With DFT-PBEsol, we obtain for Ta2W4C3N3 [Cm] a ΔH_f of -0.60 eV atom⁻¹.
In experiments on LaOI (P4/nmm), the volume is 26.12 Å³/atom (diffraction). With SevenNet-l3i5+D3(BJ) (machine-learned potential), we obtain for LaOI (lanthanum oxide iodide) [P4/nmm] an average volume per atom of 26.1 A^3/atom.
Calculations on TiGeSi(010) surface [P21/c] (9.8 Å thick layer) with DFT-PBEsol yield a near-Fermi-level density of states (DOS, window half-width ≈ 0.2 eV) of 0.619 states/eV per atom.
With AM05, we obtain for ZnCdSn2O6 [R3] an electron band mass of 0.16 mₑ.